Simulation summary

Q: What does r²SCAN give for Be2KF5 [P321, trigonal]?
A: The mass density is 2.40 g cm⁻³, the decomposition energy (negative if stable) is 2 meV per atom and the E_coh per atom is 5.03 eV per atom.

Q: What does our DFT code (PBEsol) give for MoS2: monolayer MoS2 with 3 Mo removed, structure ea8b5b?
A: The total energy change from the initial state is 5.14 eV.

Q: What does r²SCAN give for AlMoB4 [P-3m1, trigonal]?
A: The mass density is 5.04 g cm⁻³, the decomposition energy (negative if stable) is 102 meV per atom, the E_coh per atom is 5.82 eV per atom and the total DOS at the Fermi energy is 0.29 per eV per atom.

Task: estimate the DFT code (r²SCAN) result for Ge in Si(001) (Δμ_H = −0.08 eV).
Answer: surface free energy 0.358 J m⁻², clearing threshold in Δμ -1.06 eV, average surface stress τ_avg 0.319 N/m, distance in Δμ to the closest phase boundary 0.088 eV and energy change upon segregation ΔE_seg -0.0239 eV

Task: estimate the r²SCAN result for PtCaSi3 [I4mm, tetragonal].
Answer: mass density 6.03 g cm⁻³, decomposition energy (negative if stable) 12 meV per atom, E_coh per atom 5.04 eV per atom and total DOS at the Fermi energy 0.27 per eV per atom

Q: What does r²SCAN give for interstitial H in Mo3Ge4Si2 [I4/mmm]?
A: The binding energy (BE) of one additional H atom is -1.22 eV, the volume change on inserting one H atom is 4.0 Å³ and the change in total magnetization of the cell upon insertion of one H atom is 0.00 Bohr magnetons.

Task: estimate the r²SCAN result for the (110) surface of Au2Th3Sr [P4/mmm, tetragonal].
Answer: surface formation energy 1.00 J m⁻²

Task: estimate the GGA-PBEsol result for Tl-doped Cu (dilute limit, 200 °C).
Answer: solute–vacancy binding energy 0.407 eV, activation energy for vacancy–solute exchange 0.295 eV and impurity relaxation volume 11.5 Å³

Task: estimate the r²SCAN+rVV10 result for aluminum monoxycarbide (Al2CO) [Pmc2_1, orthorhombic].
Answer: mass density 3.08 g cm⁻³, decomposition energy (negative if stable) 80 meV per atom and E_coh per atom 5.97 eV per atom
In the lab, Al2CO (wurtzite, P63mc) shows a density of 3.09 g/cm³ (X-ray density).

Task: estimate the GGA-PBE result for the (101) surface of Sr2Ir [I4/mcm] (remark: perhaps lowered by a distortion).
Answer: surface formation energy 0.41 J m⁻²

Task: estimate the r²SCAN+rVV10 result for RhBr3 [C2/m].
Answer: volume 25.9 A^3/atom

Q: What does VASP (PBE, rigid bands) give for CCH|Si4|Cl with 20×10¹² holes per cm²?
A: The Stark shift of the band gap is -62 meV and the capacitive equivalent thickness is 2.03 nm.

Q: What does BEEF-vdW give for Hf2TlAsTe2 [P-3m1, trigonal]?
A: The mass density is 8.74 g cm⁻³ and the total DOS at the Fermi energy is 0.55 per eV per atom.

Task: estimate the DFT code (PBE) result for Al Σ5(210) grain boundary with two Co atoms.
Answer: specific grain-boundary energy -0.358 J m⁻², work of separation (WoS) 2.04 J m⁻² and grain boundary segregation energy -0.999 eV per solute

Task: estimate the r²SCAN result for potassium iodate (KIO3) [R3c, rhombohedral].
Answer: r2SCAN-calculated ε_inf 3.27

Q: What does r²SCAN+rVV10 give for InScF6 [P312, trigonal]?
A: The mh* along the heaviest direction is 32.5 m_e, the energy separation to the next band at the valence band maximum is 0.14 eV, the minimum energy separation to the next conduction band for states near the CBM is 1.34 eV and the minimum VB1–VB2 splitting over states near the VBM is 0.01 eV.

Task: estimate the r²SCAN+rVV10 result for Y2CI2 [R-3m].
Answer: volume 26.9 A^3/atom

Task: estimate the learned potential, on a structure that it relaxed and DFT didn't result for the (001) surface of Ru2TbGe2 [I4/mmm, tetragonal].
Answer: MLIP adsorption energy E_ads of H at the MLIP-relaxed geometry 0.06 eV, ΔE_ads of CH3 (ML potential for both geometry optimisation and energy) 0.54 eV and adsorption energy difference E_ads(H) − E_ads(CH3) from MLIP relaxations -0.48 eV

Q: What does HSE give for PbMgGe2Cl14 [P-31c]?
A: The calculated bandgap energy is 2.93 eV.

Q: What does our DFT code (LDA, charged gate) give for CH3|Si6|CN at −3% strain with 11×10¹² electrons per cm²?
A: The Stark shift of the band gap is -69 meV, the gate voltage Vg is 2.28 V and the capacitive equivalent thickness is 1.72 nm.

Q: What does r²SCAN+rVV10 give for La2GeI2 [R-3m, rhombohedral]?
A: The volume is 37.6 A^3/atom.
In experiments on it, the volume is 37.51 Å³/atom (diffraction).

Q: What does PET-MAD corrected by r²SCAN, by classical dynamics give for NaBH3 [C2/c] (element: Na, temperature: 600, vacancies: 2) (remark: an upper limit)?
A: The log10 of the Na tracer diffusion coefficient (or its upper bound) at 600 K with 2% Na vacancies, from MD with a DFT-corrected potential is -5.79 cm²/s and the log₁₀ of the 600 K Na ionic conductivity σ (Na vacancy fraction 2%, may be an upper limit) is -1.03 log₁₀ of S/cm.

Q: What does VASP (PBEsol with hybrid band edges) give for CuInSe2 with 5% CuGaSe2, doped with 10^15 cm⁻³ Li, grown at 350 °C with anion share 1 and copper share 0.8?
A: The log₁₀ of the valence-band hole concentration in cm⁻³ is 16.02, the log10 of the compensating charge concentration in cm⁻³ is 19.61 and the supersaturation (μ − μ_sat) is -0.827 eV.

Task: estimate the r²SCAN result for Al2LaGe2 [P-3m1, trigonal].
Answer: enthalpy of formation -0.55 eV per atom

Q: What does our DFT code (r²SCAN) give for magnesium-doped GaN with a dopant concentration of 10^17.6 cm⁻³, annealed at 1000 °C after growth at 1250 °C, an anion share of 1 and a hydrogen partial pressure of 10^0 bar (remark: hydrogen from H2 or its compound with the anion, whichever gives it the lower chemical potential)?
A: The Fermi level EF at T = 300 K is 0.188 eV.

Task: estimate the r²SCAN result for Rb2SnTeO6 [P-1].
Answer: net magnetic moment μ 0.00 Bohr magnetons per atom

Task: estimate the HSE (33% exact exchange) defect energies with PBEsol corrections in mass action result for a solid solution of 47 mol% GaAs in InAs, Zn-doped at a level of 10^19.3 cm⁻³, grown under hydrogen (10^−1 bar, 600 °C, anion share 0.85) and thermally annealed at 400 °C.
Answer: log₁₀ of the valence-band hole concentration in cm⁻³ 19.30 and log10 of the compensating charge concentration in cm⁻³ 16.85

Task: estimate the r²SCAN+rVV10 result for the (0001) surface of cadmium hydroxide (Cd(OH)2) [P-3m1, trigonal].
Answer: surface formation energy 0.31 J m⁻²

Q: What does HSE06, with the vacuum from r²SCAN+rVV10 give for the (11-1) surface of Tl8Si3Te4Se6 [C2, monoclinic]?
A: The ionization energy I from DFT-HSE06 is 4.79 eV and the EA (HSE06) is 3.24 eV.

Task: estimate the DFT code (PBE) result for a slab of Pd3Ni on Pt(111) with an interlayer of rhodium (strained by +2%).
Answer: d-band center εd -1.99 eV

Task: estimate the r²SCAN+rVV10 result for lithium orthothiostannate (Li4SnS4) [I222, orthorhombic].
Answer: net magnetic moment μ 0.00 Bohr magnetons per atom

Q: What does r²SCAN+rVV10 give for Fe2CoAsTe5 [P-1, triclinic]?
A: The net magnetic moment μ is 0.11 Bohr magnetons per atom.